{"formula": "Li2NaGa2", "sg": "I4/mmm, tetragonal", "case": "lattice fixed to that of Li2SrGa2", "xc": "GGA-PBEsol", "average nearest-neighbor distance [Å]": 2.689, "average distance from the Na site to its 18 nearest neighbors [Å]": 3.465}
{"formula": "beta-PbO2", "sg": "P42/mnm, tetragonal", "case": "uniaxial [110] strain of +1.6%", "xc": "WC", "average volume per atom [Å³/atom]": 14.9, "experiment": "unstrained PbO2 (P42/mnm): volume 13.87 Å³/atom (diffraction)"}
{"formula": "Rb2KFeF6", "sg": "Fm-3m, cubic", "xc": "GGA-PBE", "remark": "doubtful", "reciprocal of the direction-averaged inverse hole effective mass [m_0]": 3.141}
{"formula": "Hf2Nb3C2N3", "sg": "C2/m, monoclinic", "xc": "rSCAN", "D(E) averaged from about 0.2 eV below to about 0.2 eV above E_F [states/eV per atom]": 0.357}